How well do first-principles methods describe K2H6SnO6 (R-3)?

Lattice constant c
- calculated, PBE: 12.06 Å
- calculated, HSE06: 12.24 Å
- experiment: 12.803 Å (Na2Sn(OH)6 type)
- experiment: 12.813 Å (diffraction)

Volume
- calculated, MACE-MPA-0 (machine-learned potential): 11.35 Å³/atom
- calculated, r²SCAN: 10.42 Å³/atom
- calculated, LDA: 9.538 Å³/atom
- calculated, r2SCAN+rVV10: 10.16 Å³/atom
- calculated, HSE06: 10.71 Å³/atom
- calculated, PBE: 10.99 Å³/atom
- experiment: 10.55 Å³/atom (diffraction)

Density
- calculated, r2SCAN+rVV10: 3.26 g/cm³
- calculated, r²SCAN: 3.18 g/cm³
- calculated, PBE: 2.99 g/cm³
- calculated, HSE06: 3.09 g/cm³
- experiment: 3.197 g/cm³ (298 K)
- experiment: 3.2 g/cm³
- experiment: 3.3 g/cm³ (given as specific gravity)